Simulation summary

revPBE+D3 gives MgF2 [Pbcn] a volume of 11.4 Å^3/atom. When MgF2 (P42/mnm) is measured, the volume is 10.88 Å³/atom (diffraction).